First-principles data

Calculations on LaZnSi [P6_3/mmc] with optB88-vdW yield a mean density of states in a window of roughly ±0.4 eV centred on E_F of 0.629 states/eV per atom.

Calculations on the RbHoS2 (11-20) surface [R-3m] (6.0 Å thick film) with GGA-PBEsol (remark: not the ground state) yield an electron affinity (EA) of 3.62 eV.

When KErTe2 (R-3m) is measured, a = 4.41, c = 24.27 Å (diffraction). With GGA-PBEsol, we obtain for KErTe2 [R-3m] a cell parameter a of 4.416 Å, a length of lattice vector c of 24.37 Å, a density of 5.586 g/cm^3, an average distance from each atom to its closest neighbor of 3.165 Å and an average bond length from Er to its 6 closest atoms of 3.060 Å.

Calculations on the (10-10) surface of RhGe4 [P3121] (8.9 Å film) with r²SCAN yield a mean density of states in a window of roughly ±0.2 eV centred on E_F of 0.300 states/eV per atom.

Calculations on P replacing O in Sn2OF5 [C2/m] (site fraction 1/4) with r²SCAN+rVV10 yield a M_tot per cell of 1 μB and a largest local spin magnetic moment μ_spin of 0.548 μB.

With PET-MAD-S 1.6+D3(BJ) (machine-learned potential), we obtain for Li2Ga2Se3S [C2] a G_VRH of 20.69 GPa, an aggregate Young's modulus Y (VRH) of 53.31 GPa, a max. Γ phonon freq. (computed cell) of 388.7 1/cm, an enthalpy of mixing ΔH_mix from the I-42d end members LiGaS2 and LiGaSe2 of 2.652 meV atom⁻¹, a Poisson's ratio from the Hill-averaged bulk and shear moduli of 0.288 and a longitudinal sound speed in the polycrystalline material of 4.177 km s⁻¹.

Calculations on In substituting for Zn in HfCu4Zn4 [I4/mmm] (1 in 12) with LDA yield a mean density of states in a window of roughly ±0.4 eV centred on E_F of 0.333 states/eV per atom.

With GGA-PBEsol, we obtain for the Ti2AgAl3 (11-20) surface [P3m1] (5.8 Å thick film) a mean density of states in a window of roughly ±0.2 eV centred on E_F of 0.801 states/eV per atom.

With GGA-PBEsol, we obtain for MnCdAl4O8 [F-43m] a volume per atom of 10.2 Å^3/atom.

With LDA, we obtain for Sc2Rh4ZnAgB [I4mm] a theoretical band-gap energy of 0.00 eV.

With r²SCAN+D3(BJ)-ATM+SOC, we obtain for the cesium hexafluorotitanate (110) surface [Fm-3m] (9.5 Å thick film) a VBM depth below vacuum of 8.69 eV.

Calculations on the (110) surface of BeSnSb2 [I-42d] (19.2 Å film) with GGA-PBEsol yield a surface energy per unit area of 0.72 J/m2.